Computed values

Q: What does r2SCAN+D3(BJ) give for the (110) surface of Li2ClF (space group P4/mmm) (7.2 Å film) (remark: doubtful: the cells may differ in a second way, such as a distortion that only some of them made, so their differences needn't come from the stated change)?
A: The ionization potential is 7.73 eV.

Q: What does DFT (PBE) give for the (001) face of m-ZrO2 (5.3 Å thin film) (remark: doubtful: a label or description may not fit the structure that was computed)?
A: The ionization potential is 7.04 eV.

Task: estimate the RPBE result for the (010) surface of NbVO5 (space group Cm) (3.7 Å film).
Answer: ionization potential 6.45 eV

Q: What does DFT (PBE) give for the (100) face of B3Al2As5 (space group C2) (12.4 Å thin film)?
A: The ionization potential is 4.61 eV.

Experimentally, Nb2O5 (phase not stated) has an ionisation energy of 7.79 eV.
Q: What does DFT (PBEsol) give for the (010) face of Nb2O5 (niobium oxide) (space group Pmmn) (12.8 Å thin film)?
A: The ionization potential is 5.74 eV.

Q: What does rSCAN give for the (111) surface of diamond cubic Si (space group Fd-3m) (12.6 Å film, hydrogen-capped)?
A: The ionization potential is 4.94 eV.

Experiment gives TiO2 (P42/mnm) an ionisation energy of 8 eV ((110) face).
Task: estimate the DFT (PBEsol) result for the (100) face of rutile TiO2 (4.6 Å thin film).
Answer: ionization potential 8.01 eV

Q: What does DFT (PBEsol) give for the (010) surface of BaH2 (space group Pnma) (6.2 Å film)?
A: The ionization potential is 3.56 eV.

Q: What does DFT (PBEsol) give for the (010) face of ordered Si0.5Ge0.5O2 (space group Cmmm) (12.4 Å thin film)?
A: The ionization potential is 7.84 eV.

Task: estimate the DFT (PBE) result for a (100) film of SiO2 (about 10 Å thick).
Answer: ionization potential 8.52 eV

Q: What does DFT (PBEsol) give for the (110) face of zinc blende TiC (6.7 Å thin film)?
A: The ionization potential is 3.80 eV.

Task: estimate the DFT (PBE) result for the (110) face of MgAgAs-type ScAuSn (4.6 Å thin film).
Answer: ionization potential 4.13 eV

Task: estimate the DFT (r2SCAN) result for the (010) face of AlGa2As3 (aluminum gallium arsenide) (space group Cmc21) (3.5 Å thin film).
Answer: ionization potential 5.66 eV

Task: estimate the DFT (PBE) result for the (010) face of ordered Hf0.5Ti0.5O2 (space group P21/m) (5.8 Å thin film).
Answer: ionization potential 7.55 eV

Task: estimate the DFT (PBEsol) result for the (11-20) surface of Ga2NAs (space group P3m1) (5.4 Å film).
Answer: ionization potential 5.07 eV

Task: estimate the DFT (PBEsol) result for the (11-20) face of Pb2SnSe3 (lead tin selenide) (space group P-3m1) (8.5 Å thin film).
Answer: ionization potential 4.47 eV